{"compound": "rock-salt KBr", "space_group": "Fm-3m", "method": "B3LYP", "remark": "without LO-TO splitting", "top zone-centre optical mode [1/cm]": 99, "measured": "KBr (Fm-3m): highest zone-centre phonon = 115 cm⁻¹ (film, far-infrared transmission)"}